PBE run on alpha-WSi2 finished: volume = 13.7 Å³ per atom [observed: volume 13.48 Å³/atom (diffraction)]
MACE-MPA-0 (machine-learned potential) run on pyrochlore Nd2Zr2O7 finished: volume = 14.3 Å³ per atom [observed: volume 13.86 Å³/atom (diffraction)]
PBEsol run on MgSnO2 in P21/m, no. 11 finished: volume = 15.9 Å³ per atom
PET-MAD-S 1.6 (machine-learned potential) run on NbB2 in Cmmm finished: volume = 9.3 Å³ per atom
EAM (force field) run on CuAl4 in C2/m, no. 12 finished: volume = 14.4 Å³ per atom
r2SCAN run on Th4As3P in Im-3m finished: volume = 23.9 Å³ per atom
SevenNet-0 (machine-learned potential) run on PdAuSn8 in C222, no. 21 finished: volume = 25.6 Å³ per atom
PBEsol run on VSn2 in Fddd, no. 70 finished: volume = 20.6 Å³ per atom [observed: volume 20.24 Å³/atom (diffraction)]
Stillinger-Weber (force field) run on ZnHg3S4 in P-43m, no. 215 finished: volume = 23.8 Å³ per atom
SevenNet-l3i5 (machine-learned potential) run on Na3LiS4 in P-6m2 finished: volume = 21.3 Å³ per atom
PET-OMat-S+D3(BJ) (machine-learned potential) run on BiAsSb2S6 in Cm, no. 8 finished: volume = 23.6 Å³ per atom
PBE run on Cs2AgGaCl6 in P-3m1, no. 164 finished: volume = 31.8 Å³ per atom
PBEsol run on BaSr2Ti3O9 in P3m1 finished: volume = 12.2 Å³ per atom
PBE run on Nb3Sn in Pm-3m, no. 221 finished: volume = 19.0 Å³ per atom [observed: Nb3Sn (Pm-3n): volume 18.33 Å³/atom (diffraction)]
PBEsol run on Sb2Te3 in Immm, no. 71 finished: volume = 30.6 Å³ per atom [observed: Sb2Te3 (R-3m): volume 31.24 Å³/atom (diffraction)]
SevenNet-l3i5 (machine-learned potential) run on Li2O in Fm-3m finished: volume = 8.4 Å³ per atom [observed: volume 8.23 Å³/atom (diffraction)]
PBEsol run on Pt3TeSSe4 in Cm finished: volume = 20.3 Å³ per atom
r2SCAN run on Hf3SiO8 in P-43m finished: volume = 10.3 Å³ per atom
PBEsol run on Ti2SnSi3O12 in P1 finished: volume = 15.5 Å³ per atom
PBE run on LiCuBi2O6 in R32, no. 155 finished: volume = 13.1 Å³ per atom
PET-OMat-S (machine-learned potential) run on Hf6CN5 in C2/m, no. 12 finished: volume = 11.8 Å³ per atom
PBE run on AlMo in Cmmm, no. 65 finished: volume = 15.3 Å³ per atom
SevenNet-0 (machine-learned potential) run on zincblende GaN in F-43m, no. 216 finished: volume = 11.7 Å³ per atom [observed: GaN (P63mc): volume 11.52 Å³/atom (diffraction)]
MACE-MPA-0 (machine-learned potential) run on B20 RuGe in P213 finished: volume = 14.6 Å³ per atom